Computed values

At the HSE06+D3 level, monoclinic In3BiS4 [Cc] shows a mean atomic volume of 24.2 Å³/atom.
According to r2SCAN meta-GGA, orthorhombic Zn9Pd2Y3 [Immm] has a mean atomic volume of 17.4 Å³/atom.
According to r2SCAN meta-GGA, tetragonal BeAg2SiTe4 [I-42m] has a mean atomic volume of 28.2 Å³/atom.
At the r2SCAN meta-GGA level, tetragonal Na2KPS4 [P-421c] shows a mean atomic volume of 23.1 Å³/atom.
According to r2SCAN meta-GGA, tetragonal Pd2Ti3 [P4/mmm] has a mean atomic volume of 15.8 Å³/atom.
According to r2SCAN meta-GGA, CaHgIn2 [I4/mmm] has a mean atomic volume of 25.2 Å³/atom.
According to r2SCAN meta-GGA, Ta3Al2C [P4132] has a mean atomic volume of 14.6 Å³/atom.
At the r2SCAN meta-GGA level, Sr6In2N [Fm-3m] shows a mean atomic volume of 34.5 Å³/atom.
According to r2SCAN meta-GGA, CuBe2GaSe4 [I-42m] has a mean atomic volume of 19.4 Å³/atom.
At the DFT (PBEsol) level, hexagonal Al3Zr3C5 [P63/mmc] shows a mean atomic volume of 12.0 Å³/atom.
According to r2SCAN meta-GGA, KCrO3F [P1] has a mean atomic volume of 16.0 Å³/atom.
At the r2SCAN meta-GGA level, tetragonal AlGaP2 [P-4m2] shows a mean atomic volume of 20.4 Å³/atom.
At the r2SCAN meta-GGA level, trigonal GdLa2O3 [P-3m1] shows a mean atomic volume of 16.2 Å³/atom.
At the r2SCAN meta-GGA level, CdAlBiTe [R3m] shows a mean atomic volume of 33.6 Å³/atom.
At the r2SCAN meta-GGA level, tetragonal Mg3ScY4 [P4/mmm] shows a mean atomic volume of 28.2 Å³/atom.
At the r2SCAN meta-GGA level, orthorhombic Ga3PSe3 [Pmn21] shows a mean atomic volume of 23.7 Å³/atom.
Measurements on Cu3(PO4)2 (P-1) find a volume of 10.82 Å³/atom (diffraction). At the r2SCAN+U level, triclinic copper(II) phosphate [P-1] shows a mean atomic volume of 10.8 Å³/atom.
In the lab, Lu2BaTe4 (Pnma) shows a volume of 33.78 Å³/atom (293 K, diffraction). According to r2SCAN+rVV10, orthorhombic Lu2BaTe4 [Pnma] has a mean atomic volume of 33.9 Å³/atom.
Measurements on Nb2Se3 (P21/m) find a volume of 20.02 Å³/atom (diffraction). At the r2SCAN+rVV10 level, Nb2Se3 [P21/m] shows a mean atomic volume of 20.3 Å³/atom.
According to r2SCAN+U, trigonal barium manganese tantalate [P-3m1] has a mean atomic volume of 14.1 Å³/atom.
When AlN (P63mc) is measured, the volume is 10.43 Å³/atom (diffraction). At the r2SCAN+rVV10 level, 2H-aluminum nitride shows a mean atomic volume of 10.4 Å³/atom.
Experimentally, LaCoO3 (Pm-3m) has a volume of 11.15 Å³/atom (diffraction). At the r2SCAN+U level, rhombohedral lanthanum cobaltite [R-3c] shows a mean atomic volume of 11.2 Å³/atom.
In the lab, Nb3Ge (Pm-3n) shows a volume of 17.25 Å³/atom (diffraction). According to r2SCAN meta-GGA, A15 niobium-germanium has a mean atomic volume of 17.0 Å³/atom.
When CuInSe2 (I-42d) is measured, the volume is 24.24 Å³/atom (diffraction). According to r2SCAN meta-GGA, chalcopyrite CuInSe2 [I-42d] has a mean atomic volume of 24.6 Å³/atom.
In the lab, MgCu2SiS4 (Pmn21) shows a volume of 18.83 Å³/atom (293 K, diffraction). According to HSE06+D3, tetragonal MgCu2SiS4 [I-42m] has a mean atomic volume of 18.1 Å³/atom.
According to r2SCAN+rVV10, hexagonal SnAgLa3Se7 [P63] has a mean atomic volume of 26.5 Å³/atom.
According to r2SCAN meta-GGA, CaPtP [Pmc21] has a mean atomic volume of 19.7 Å³/atom.
At the HSE06+D3 level, rhombohedral Bi2PbTe4 [R-3m] shows a mean atomic volume of 32.5 Å³/atom.
At the r2SCAN meta-GGA level, hexagonal Au3LaSi2 [P6/mmm] shows a mean atomic volume of 19.6 Å³/atom.
At the r2SCAN meta-GGA level, orthorhombic AuPd2NaSi2 [Imma] shows a mean atomic volume of 17.1 Å³/atom.
Measurements on GdAsTe (Pnma) find a volume of 25.32 Å³/atom (153 K, diffraction). At the r2SCAN meta-GGA level, orthorhombic GdAsTe [Pnma] shows a mean atomic volume of 26.0 Å³/atom.
Experiment gives Mn23Th6 (Fm-3m) a volume of 16.93 Å³/atom (diffraction). According to r2SCAN meta-GGA, cubic Mn23Th6 [Fm-3m] has a mean atomic volume of 18.3 Å³/atom.